DFT results

Calculations on CdI2-type PtSe2 with PBE+D3(BJ) yield a volumetric mass density of 9.871 g/cc, an average distance from each atom to its closest neighbor of 2.526 angstrom, an a-axis lattice constant of 3.772 angstrom, a lattice parameter c of 4.820 angstrom and an average Se-site bond length (3 nearest neighbors) of 2.526 angstrom. As measured, PtSe2 (P-3m1) has a density of 9.53 g/cm³ and a = 3.724, c = 5.062 Å (trigonal, C6). Calculations on bcc Sn (space group Im-3m) with rev-vdW-DF2 yield a volumetric mass density of 7.246 g/cc, an average distance from each atom to its closest neighbor of 3.282 angstrom, an a-axis lattice constant of 3.789 angstrom and a minimum Sn–neighbor distance d_min of 3.282 angstrom. In the lab, Sn (white (β), I41/amd) shows a density of 7.28 g/cm³ (298 K). Calculations on PbHgSeTe (space group R3m) with PBEsol yield a volumetric mass density of 6.872 g/cc, an average distance from each atom to its closest neighbor of 2.787 angstrom, an a-axis lattice constant of 4.641 angstrom, a lattice parameter c of 23.88 angstrom and an average Pb-site bond length (4 nearest neighbors) of 2.987 angstrom. Calculations on Sr2SbVO6 (space group P4/mmm) with PBEsol yield a volumetric mass density of 5.872 g/cc, an average distance from each atom to its closest neighbor of 2.121 angstrom, an a-axis lattice constant of 3.953 angstrom, a lattice parameter c of 8.036 angstrom and an average Sr-site bond length (6 nearest neighbors) of 2.720 angstrom. With rVV10, we obtain for SnGe7O8 (space group Cm) a volumetric mass density of 4.582 g/cc, an average distance from each atom to its closest neighbor of 1.965 angstrom, an a-axis lattice constant of 9.467 angstrom, a b of 6.266 angstrom, a lattice parameter c of 9.227 angstrom and a β (conventional cell) of 90.50 degrees. With r2SCAN, we obtain for Na6ZnSb2 (space group C2/m) a volumetric mass density of 2.976 g/cc, an average distance from each atom to its closest neighbor of 3.022 angstrom, an a-axis lattice constant of 9.178 angstrom, a b of 5.288 angstrom, a lattice parameter c of 10.73 angstrom and a β (conventional cell) of 106.7 degrees. With PBEsol, we obtain for Au3Ag5Sn8 (space group Pm) a volumetric mass density of 9.611 g/cc, an average distance from each atom to its closest neighbor of 2.798 angstrom, an a-axis lattice constant of 7.443 angstrom, a b of 4.361 angstrom, a lattice parameter c of 11.07 angstrom and a β (conventional cell) of 90.14 degrees. With PBE+D3(BJ), we obtain for Mo3TiSe8 (space group Pmm2) a volumetric mass density of 6.738 g/cc, an average distance from each atom to its closest neighbor of 2.526 angstrom, an a-axis lattice constant of 3.303 angstrom, a b of 12.54 angstrom, a lattice parameter c of 5.756 angstrom and an average Ti-site bond length (6 nearest neighbors) of 2.540 angstrom. With rev-vdW-DF2, we obtain for Zr3Si3C4Ge2 (space group P3m1) a volumetric mass density of 4.797 g/cc, an average distance from each atom to its closest neighbor of 2.102 angstrom, an a-axis lattice constant of 3.340 angstrom, a lattice parameter c of 19.75 angstrom and a Zr-site bond distance averaged over the first neighbor shell of 2.135 angstrom. With r2SCAN+rVV10, we obtain for Ge2GaSbTe5 (space group R3m) a volumetric mass density of 6.268 g/cc, an average distance from each atom to its closest neighbor of 2.854 angstrom, an a-axis lattice constant of 4.154 angstrom, a lattice parameter c of 51.85 angstrom and an average Ga-site bond length (6 nearest neighbors) of 2.874 angstrom. With PBE, we obtain for CuAu-ordered Ga2AsP a volumetric mass density of 4.569 g/cc, an average distance from each atom to its closest neighbor of 2.423 angstrom, an a-axis lattice constant of 3.980 angstrom, a lattice parameter c of 5.628 angstrom and an average P-site bond length (4 nearest neighbors) of 2.408 angstrom. Calculations on AuGaTe2 (space group P4/nmm) with PBE+D3(BJ) yield a volumetric mass density of 9.114 g/cc, an average distance from each atom to its closest neighbor of 2.857 angstrom, an a-axis lattice constant of 4.073 angstrom, a lattice parameter c of 11.46 angstrom and an average Te-site bond length (6 nearest neighbors) of 2.876 angstrom. With r2SCAN, we obtain for Ti2ZrMoSi4 (space group Pmm2) a volumetric mass density of 5.222 g/cc, an average distance from each atom to its closest neighbor of 2.567 angstrom, an a-axis lattice constant of 3.586 angstrom, a b of 7.384 angstrom, a lattice parameter c of 4.747 angstrom and an average Zr-site bond length (12 nearest neighbors) of 2.898 angstrom. With LDA, we obtain for SnPbO3 (space group Amm2) a volumetric mass density of 9.233 g/cc, an average distance from each atom to its closest neighbor of 2.088 angstrom, an a-axis lattice constant of 4.043 angstrom, a b of 5.745 angstrom, a lattice parameter c of 5.790 angstrom and a Pb-site bond distance averaged over the first neighbor shell of 2.383 angstrom. In experiments on SnPbO3 (phase not stated), the density is 8.1 g/cm³. Calculations on PbNbO3 (space group Pm-3m) (biaxially strained by -2.4% in the (001) plane) with PBEsol yield a volumetric mass density of 9.041 g/cc, an average distance from each atom to its closest neighbor of 2.151 angstrom, a shortest O–neighbor distance in the first coordination shell of 1.971 angstrom, a maximum distance from O to its first-shell neighbors of 2.057 angstrom and a lattice strain perpendicular to the (001) planes of 1.867 %. Calculations on Ta2Re2S7Se (space group P3m1) with PBE+D3(BJ) yield a volumetric mass density of 7.918 g/cc, an average distance from each atom to its closest neighbor of 2.436 angstrom, an a-axis lattice constant of 3.260 angstrom, a lattice parameter c of 23.64 angstrom and an average Re-site bond length (6 nearest neighbors) of 2.430 angstrom. With PBEsol, we obtain for FeIr2Ni (space group P-6m2) a volumetric mass density of 16.59 g/cc, an average distance from each atom to its closest neighbor of 2.546 angstrom, an a-axis lattice constant of 2.655 angstrom, a lattice parameter c of 8.180 angstrom and an average Ir-site bond length (12 nearest neighbors) of 2.606 angstrom. With r2SCAN, we obtain for Hf3GeO8 (space group Pmmm) a volumetric mass density of 8.694 g/cc, an average distance from each atom to its closest neighbor of 2.007 angstrom, an a-axis lattice constant of 3.134 angstrom, a b of 6.660 angstrom, a lattice parameter c of 6.737 angstrom and an average Hf-site bond length (6 nearest neighbors) of 2.063 angstrom. With PBE, we obtain for InGaSb2N4 (space group R3m) a volumetric mass density of 6.209 g/cc, an average distance from each atom to its closest neighbor of 2.128 angstrom, an a-axis lattice constant of 3.783 angstrom, a lattice parameter c of 31.33 angstrom and an average Sb-site bond length (4 nearest neighbors) of 2.201 angstrom. Calculations on BiSe3 (space group R3m) with PBEsol yield a volumetric mass density of 7.515 g/cc, an average distance from each atom to its closest neighbor of 2.911 angstrom, an a-axis lattice constant of 3.902 angstrom, a lattice parameter c of 22.41 angstrom and an average Se-site bond length (6 nearest neighbors) of 2.923 angstrom. Calculations on Ge2Sb2Se5 (space group Cm) with r2SCAN yield a volumetric mass density of 5.420 g/cc, an average distance from each atom to its closest neighbor of 2.619 angstrom, an a-axis lattice constant of 12.73 angstrom, a b of 5.705 angstrom, a lattice parameter c of 8.970 angstrom and a β (conventional cell) of 132.5 degrees. Calculations on MgCoO2 (space group P3m1) with PBEsol yield a volumetric mass density of 4.121 g/cc, an average distance from each atom to its closest neighbor of 1.956 angstrom, an a-axis lattice constant of 3.242 angstrom, a lattice parameter c of 5.102 angstrom and an average Co-site bond length (4 nearest neighbors) of 1.964 angstrom. Calculations on alpha-ZrSi (space group Pnma) with r2SCAN yield a volumetric mass density of 5.609 g/cc, an average distance from each atom to its closest neighbor of 2.601 angstrom, an a-axis lattice constant of 7.005 angstrom, a b of 3.794 angstrom, a lattice parameter c of 5.315 angstrom and an average Zr-site bond length (7 nearest neighbors) of 2.789 angstrom. Measurements on ZrSi (Pnma) find a density of 5.65 g/cm³ (FeB type, x-ray) and a = 6.968, b = 3.778, c = 5.291 Å (diffraction, on the paper's own axes). With PBE+D3(BJ), we obtain for ReSSe (space group P3m1) a volumetric mass density of 9.209 g/cc, an average distance from each atom to its closest neighbor of 2.451 angstrom, an a-axis lattice constant of 3.150 angstrom, a lattice parameter c of 24.94 angstrom and an average Re-site bond length (6 nearest neighbors) of 2.470 angstrom. Calculations on Mg3Al2SnO8 (space group Cm) with r2SCAN yield a volumetric mass density of 4.168 g/cc, an average distance from each atom to its closest neighbor of 1.919 angstrom, an a-axis lattice constant of 16.79 angstrom, a b of 3.218 angstrom, a lattice parameter c of 5.545 angstrom and a β (conventional cell) of 96.56 degrees. Calculations on PtSi (space group F-43m) with PBE yield a volumetric mass density of 9.267 g/cc, an average distance from each atom to its closest neighbor of 2.351 angstrom, an a-axis lattice constant of 5.428 angstrom and a minimum Pt–neighbor distance d_min of 2.351 angstrom. Measurements on PtSi (orthorhombic, Pnma) find a density of 12.4 g/cm³ (298 K). With PBEsol, we obtain for MgHf2Nb (space group Pmm2) a volumetric mass density of 9.787 g/cc, an average distance from each atom to its closest neighbor of 2.948 angstrom, an a-axis lattice constant of 2.957 angstrom, a b of 14.69 angstrom, a lattice parameter c of 5.555 angstrom and an average Nb-site bond length (12 nearest neighbors) of 3.050 angstrom. Calculations on Nb2C (space group Pbcn) with PBE yield a volumetric mass density of 7.784 g/cc, an average distance from each atom to its closest neighbor of 2.179 angstrom, an a-axis lattice constant of 4.970 angstrom, a b of 6.249 angstrom, a lattice parameter c of 5.435 angstrom and an average Nb-site bond length (3 nearest neighbors) of 2.196 angstrom. When Nb2C (L'3 type, P63/mmc) is measured, the density is 7.791 g/cm³ (X-ray density). With PBE, we obtain for CuAu-ordered InGaSb2 a volumetric mass density of 5.353 g/cc, an average distance from each atom to its closest neighbor of 2.754 angstrom, an a-axis lattice constant of 4.540 angstrom, a lattice parameter c of 6.444 angstrom and an average Sb-site bond length (4 nearest neighbors) of 2.785 angstrom. With r2SCAN, we obtain for Ag3In2CoO6 (space group C2/m) a volumetric mass density of 7.327 g/cc, an average distance from each atom to its closest neighbor of 2.014 angstrom, an a-axis lattice constant of 5.445 angstrom, a b of 9.450 angstrom, a lattice parameter c of 6.498 angstrom and a β (conventional cell) of 106.3 degrees. Calculations on ScPb2NbO6 (space group Amm2) with r2SCAN yield a volumetric mass density of 7.688 g/cc, an average distance from each atom to its closest neighbor of 2.033 angstrom, an a-axis lattice constant of 8.062 angstrom, a b of 5.842 angstrom, a lattice parameter c of 5.947 angstrom and an average Nb-site bond length (6 nearest neighbors) of 2.049 angstrom. With r2SCAN, we obtain for NbZr2O6 (space group P-3m1) a volumetric mass density of 6.368 g/cc, an average distance from each atom to its closest neighbor of 2.173 angstrom, an a-axis lattice constant of 3.573 angstrom, a lattice parameter c of 8.758 angstrom and an average Nb-site bond length (8 nearest neighbors) of 2.164 angstrom.